Computed values

formula & space group & case & theory & remark & calculated E$_{g}$ [eV] & experiment \\
\hline
GaAl2PAs2 & Imm2 & on the lattice of InAl2PAs2 & LDA & - & 1.28 & - \\
As$_{2}$SiO$_{5}$ & Cmc2$_{1}$ & - & PBE0@PBE & - & 5.36 & - \\
IrHf2VO8 & Cmm2 & - & TPSS & doubtful: the gap is so narrow that the bands may be crossed or inverted & 0.12 & - \\
Ag2PbPBr & Cmmm & - & LDA & - & 0.00 & - \\
ordered Na$_{2}$S$_{0.5}$Se$_{0.5}$ & P4/mmm & biaxially strained by +2% in the (001) plane & AM05 & - & 2.23 & - \\
RbLaS2 & R-3m & +1.6% uniaxial strain along [0001] & HSE06@PBE & - & 3.54 & RbLaS2 (R-3m): band gap 3.84 eV (doped, band edge in photoluminescence excitation) \\
ScVPSb & P63mc & at 20 GPa & LDA & - & 0.00 & - \\
InAl$_{2}$ & I4/mmm & at 12 GPa & PBE & - & 0.00 & - \\
Heusler MgNi$_{2}$In & - & biaxially strained by +0.75% in the (001) plane & PBEsol & - & 0.00 & - \\
Ti$_{3}$Nb$_{5}$C$_{4}$ & P3m1 & - & PBE & - & 0.00 & - \\
rock-salt sodium bromide & Fm$\bar{3}$m & biaxially strained by +0.75% in the (111) plane & PBEsol+SOC & - & 3.72 & unstrained NaBr (Fm-3m): optical gap 6.7 eV (lowest absorption peak) \\
TlI & Fm-3m & - & LDA & - & 2.00 & TlI (Cmcm): band gap 2.8 eV \\